* cesium lithium molybdate (Cm): HSE06@PBE calculated direct band gap 5.772 eV [observed: CsLiMoO4 (F-43m): optical gap 4.2 eV (single crystal, optical absorption edge)]
* bismuth telluride, two-dimensional crystal: PBE average in-plane Young's modulus of the sheet 49.77 N/m
* Al9Co2Eu (P6/mmm): r2SCAN electronic density of states near the Fermi level (within about 0.4 eV) 0.441 states/eV per atom, degree of spin polarisation around E_F 61.61 %, largest local magnetic moment (spin contribution) 6.566 Bohr magnetons
* GeO4Zn3 (R3m): rVV10 formation energy -1.39 eV/atom
* C2FeLiO6 (R32), -0.75% uniaxial strain along [0001]: PBE avg. transverse strain ε_T 0.071 %
* MoRu2Ti (P4/mmm): MACE-MPA-0 (machine-learned potential) Hill shear modulus 105.0 GPa, Hill-averaged Young's modulus 277.8 GPa, elastic modulus C11 395.5 GPa, elastic modulus C12 146.1 GPa, elastic modulus C13 211.2 GPa, elastic modulus C33 438.2 GPa
* HfO6Pb2Ti (Pmm2): rev-vdW-DF2 (remark: doubtful: it includes the strain energy of another functional's geometry) formation energy -2.65 eV/atom
* C40 VSi2 (P6422), -4.5% biaxial strain in the (10-10) plane, other dimensions held: r2SCAN ⟨d_NN⟩ 2.374 Å, minimum first-shell distance around V 2.389 Å, distance from vanadium to the furthest atom in its first coordination sphere 2.656 Å
* Mo3S3Se5W (P3m1), +3% biaxial strain in the (0001) plane, other dimensions held: PET-MAD-S 1.6+D3(BJ) (machine-learned potential) E_strained − E_unstrained 23.72 meV atom⁻¹, ⟨σ_∥⟩ (tension positive) 6.093 GPa
* C4Hf3Mo (R-3m): PET-MAD-S 1.6 (machine-learned potential) elastic modulus C44 192.7 GPa, polycrystalline Poisson's ratio ν (Hill average) 0.220, longitudinal wave velocity of the polycrystalline aggregate 6.285 km s⁻¹, transverse elastic wave velocity in the polycrystal 3.764 km s⁻¹, elastic Debye temperature θ_D 544.4 K
* MgS3Zn2 (P3m1): PBEsol atomic volume 20.3 Å^3/atom
* Cd3Se2Te (P63mc): PBEsol (remark: doubtful: the gap is so narrow that the bands may be crossed or inverted) calculated band gap 0.12 eV